titanium platinum nickel silicide (Ti4PtNi3Si4) (Pm), (001) plane strained biaxially by -1.2% by r2SCAN+rVV10 (remark: doubtful: the average over energy may be far from the value at the Fermi level itself, and can even change the other way) → mean density of states in a window of roughly ±0.4 eV centred on E_F 0.441 states/eV per atom
ScVZn2 intermetallic (P4/mmm), AFM stacking of FM (001) layers by DFT-LDA → mean density of states in a window of roughly ±0.4 eV centred on E_F 1.020 states/eV per atom, largest atomic spin magnetic moment 0.673 μB
Ni11Ge2Te4 (P4mm), (001) plane strained biaxially by -1% by rVV10 → mean density of states in a window of roughly ±0.4 eV centred on E_F 0.711 states/eV per atom, E(ε) − E(0) 0.880 meV atom⁻¹, average in-plane normal stress (+ tensile, − compressive) -1.018 GPa
In4SbAlN6 (P3m1) by r2SCAN meta-GGA → mean density of states in a window of roughly ±0.4 eV centred on E_F 0.132 states/eV per atom
Au6In4SnBi intermetallic (C2/m), (010) plane strained biaxially by -3.6% by DFT (PBE) → mean density of states in a window of roughly ±0.4 eV centred on E_F 0.402 states/eV per atom, average in-plane normal stress (+ tensile, − compressive) -1.686 GPa
iron nickel boride (Fe7NiB4) (Amm2), under 5 GPa by DFT (PBEsol) → mean density of states in a window of roughly ±0.4 eV centred on E_F 0.800 states/eV per atom, spin polarisation in the vicinity of the Fermi level -16.23 %, largest atomic spin magnetic moment 1.981 μB
VSTe (P3m1) by DFT-LDA → mean density of states in a window of roughly ±0.4 eV centred on E_F 0.857 states/eV per atom, spin polarisation in the vicinity of the Fermi level 37.46 %, largest atomic spin magnetic moment 1.157 μB
Al3B5N8 (P3m1) by PBE+D3(BJ) → mean density of states in a window of roughly ±0.4 eV centred on E_F 0.175 states/eV per atom
hafnium iron germanide (HfFe6Ge6) (P6/mmm), AFM stacking of FM (0001) layers by DFT (PBE) → mean density of states in a window of roughly ±0.4 eV centred on E_F 0.831 states/eV per atom, largest atomic spin magnetic moment 1.574 μB; vs experimental value: HfFe6Ge6 (P6/mmm): ordered moment = 1.9 μB (for Fe, powder neutron diffraction at low temperature)
niobium tungsten carbide (Nb3W3C5) (Cm), (001) plane strained biaxially by -0.8% by DFT (PBEsol) → mean density of states in a window of roughly ±0.4 eV centred on E_F 0.421 states/eV per atom
indium copper oxide (In3Cu5O4) (C2/m) by PBE+D4 → mean density of states in a window of roughly ±0.4 eV centred on E_F 0.203 states/eV per atom
NaNb4O5F (P4/mmm) by AM05 → mean density of states in a window of roughly ±0.4 eV centred on E_F 0.238 states/eV per atom
Ge2SbInTe5 (P3m1), -2.4% biaxial strain in the (0001) plane by rVV10 → mean density of states in a window of roughly ±0.4 eV centred on E_F 0.290 states/eV per atom, E(ε) − E(0) 7.430 meV atom⁻¹, average in-plane normal stress (+ tensile, − compressive) -1.548 GPa
HfTa2C3 (C2/m), +3% uniaxial strain along [010] by DFT (PBEsol) → mean density of states in a window of roughly ±0.4 eV centred on E_F 0.287 states/eV per atom
Ge3As4 (P6_3/m) by DFT (PBE) → mean density of states in a window of roughly ±0.4 eV centred on E_F 0.278 states/eV per atom
ordered PtGe0.375Si0.625 (Pm), (001) plane strained biaxially by -0.5% by DFT (PBEsol) → mean density of states in a window of roughly ±0.4 eV centred on E_F 0.255 states/eV per atom, E(ε) − E(0) 0.626 meV atom⁻¹, average in-plane normal stress (+ tensile, − compressive) -1.318 GPa
Nb2CN (C2/m), +1.5% uniaxial deformation along [100] by r2SCAN meta-GGA → mean density of states in a window of roughly ±0.4 eV centred on E_F 0.336 states/eV per atom, E(ε) − E(0) 3.605 meV atom⁻¹, stress along the uniaxial loading direction (positive for tension) 6.981 GPa
NbWMo2Se8 (Pmm2), +3% biaxial strain in the (010) plane by DFT (PBEsol) (remark: doubtful) → mean density of states in a window of roughly ±0.4 eV centred on E_F 0.265 states/eV per atom
Au9HgSn2 intermetallic (C2) by WC → mean density of states in a window of roughly ±0.4 eV centred on E_F 0.293 states/eV per atom
Hf2ZrNbO8 (P-4m2) by DFT (PBEsol) (remark: doubtful) → mean density of states in a window of roughly ±0.4 eV centred on E_F 0.260 states/eV per atom
hafnium zirconium niobium oxide (HfZr2NbO8) (P-4m2), +3% uniaxial deformation along [100] by SCAN (remark: doubtful) → mean density of states in a window of roughly ±0.4 eV centred on E_F 0.250 states/eV per atom
TaVN2 (P-6) by rev-vdW-DF2 (remark: doubtful) → mean density of states in a window of roughly ±0.4 eV centred on E_F 0.247 states/eV per atom
Ni2AgIn intermetallic (P-6m2), (0001) plane strained biaxially by +1.5% by DFT-LDA → mean density of states in a window of roughly ±0.4 eV centred on E_F 0.735 states/eV per atom
Ti3Mo3Co7 intermetallic (R3m), (11-20) plane strained biaxially by +1.5% by r2SCAN meta-GGA → mean density of states in a window of roughly ±0.4 eV centred on E_F 1.315 states/eV per atom, E(ε) − E(0) 7.465 meV atom⁻¹, average in-plane normal stress (+ tensile, − compressive) 6.156 GPa
L10 NiFe by DFT-LDA → mean density of states in a window of roughly ±0.4 eV centred on E_F 0.982 states/eV per atom, spin polarisation in the vicinity of the Fermi level -12.98 %, largest atomic spin magnetic moment 2.399 μB; vs experimental value: Fe0.5Ni0.5 (alloy, Fm-3m): ordered moment = 2.6 μB (for Fe, neutron diffraction and magnetometry)
AlBAs2 (P3m1) by PBE+D3(BJ) → mean density of states in a window of roughly ±0.4 eV centred on E_F 0.287 states/eV per atom
TiMo3Se4Te4 (P3m1) by vdW-DF2 → mean density of states in a window of roughly ±0.4 eV centred on E_F 0.300 states/eV per atom
Ga7CCl12 (R-3) by DFT-LDA → mean density of states in a window of roughly ±0.4 eV centred on E_F 0.154 states/eV per atom
zirconium titanium nitride (ZrTi5N6) (C2/m), (001) plane strained biaxially by +2% by LAK → mean density of states in a window of roughly ±0.4 eV centred on E_F 0.424 states/eV per atom
ZrMo3Fe3Si6 (Cmm2), at 15 GPa by DFT (PBE) (remark: not the ground state) → mean density of states in a window of roughly ±0.4 eV centred on E_F 0.665 states/eV per atom, spin polarisation in the vicinity of the Fermi level -6.94 %, largest atomic spin magnetic moment 1.755 μB
cobalt monosilicide (Pnma) by DFT (PBE) → mean density of states in a window of roughly ±0.4 eV centred on E_F 0.495 states/eV per atom, spin polarisation in the vicinity of the Fermi level -13.25 %, largest atomic spin magnetic moment 0.299 μB
sodium nickel oxide (Cmcm), AFM stacking of FM (001) layers by DFT-LDA (remark: doubtful: the average over energy may be far from the value at the Fermi level itself, and can even change the other way) → mean density of states in a window of roughly ±0.4 eV centred on E_F 0.372 states/eV per atom